{"formula": "ZrTaTi2Si4", "sg": "Pmm2, #25", "xc": "DFT (PBE)", "density of states within about 0.2 eV of the Fermi level [states/eV per atom]": 0.569}
{"formula": "ordered Hf1.5Zr0.5N", "sg": "Amm2, #38", "case": "+0.75% isotropic strain within the (100) plane", "xc": "DFT (PBE)", "lattice constant a [Å]": 3.254, "lattice constant b [Å]": 7.609, "lattice constant c [Å]": 7.678, "density [g/cm³]": 11.44, "mean distance to the nearest neighbour [Å]": 2.249, "shortest distance from N to its first shell of neighbours [Å]": 2.233}
{"formula": "HfSn3O8", "sg": "Pmmm, #47", "case": "+3% isotropic strain within the (010) plane", "xc": "DFT (PBE)", "volume [Å³/atom]": 13.5}
{"formula": "Ca2LaRuO6", "sg": "R-3, #148", "xc": "AM05", "remark": "doubtful: the gap is so narrow that the bands may be inverted", "hole mass (harmonic mean over directions) [m_e]": 2.582}
{"formula": "PtS", "sg": "P42/mmc", "xc": "GW (G0W0 from PBE)", "theoretical smallest direct gap [eV]": 1.120, "measured": "band gap = 0.64 eV (tetragonal, B17, polycrystal, thermal gap, p-type)"}
{"formula": "α-zirconium", "sg": "P63/mmc, #194", "xc": "DFT (PBEsol)", "bulk modulus [GPa]": 99, "measured": "bulk modulus = 91 GPa (hexagonal)"}
{"formula": "SrNdV2O5", "sg": "P4/mmm, #123", "xc": "hybrid DFT (HSE06)", "largest spin moment on one atom [μB]": 2.992}
{"formula": "HfTaFe4", "sg": "P63mc", "case": "-1.5% biaxial strain in the (0001) plane", "xc": "DFT (PBE)", "volume [Å³/atom]": 13.3}
{"formula": "ScGa2AlO6", "sg": "R3", "xc": "DFT (r2SCAN)", "remark": "doubtful", "hole mass (harmonic mean over directions) [m_e]": 2.344}
{"formula": "ordered MnIrSn0.5Si0.5", "sg": "Pmn21, #31", "case": "+1% isotropic strain within the (001) plane", "xc": "DFT (PBE)", "net magnetic moment [μB/atom]": 1.26}
{"formula": "Ge2ZrSiO6", "sg": "P4/mmm", "case": "on the lattice of Ge2ZrTiO6", "xc": "DFT (PBE)", "theoretical band gap [eV]": 0.47}
{"formula": "C11b Cr2Al", "sg": "I4/mmm", "xc": "DFT (PBEsol)", "volume [Å³/atom]": 12.2}
{"formula": "Pb2NbSnO6", "sg": "P4/mmm, #123", "xc": "SevenNet-0 (machine-learned potential)", "volume [Å³/atom]": 14.1}
{"formula": "ordered Sn0.25Si0.75C", "sg": "Amm2, #38", "xc": "DFT (PBEsol)", "hole mass (harmonic mean over directions) [m_e]": 0.453, "shear modulus (Hill average) [GPa]": 144.4, "Young's modulus (Hill average) [GPa]": 346.9}
{"formula": "ordered Ga1.5Al0.5O3", "sg": "Cm, #8", "xc": "hybrid DFT (HSE06)", "theoretical band gap [eV]": 4.63, "measured": "Ga1.5Al0.5O3 (alloy, monoclinic beta, C2/m): band gap = 5.15 eV (film, XPS energy loss onset)"}
{"formula": "FeTa2O6", "sg": "P42/mnm", "case": "no spin", "xc": "DFT (r2SCAN)", "remark": "doubtful", "theoretical smallest direct gap [eV]": 1.090}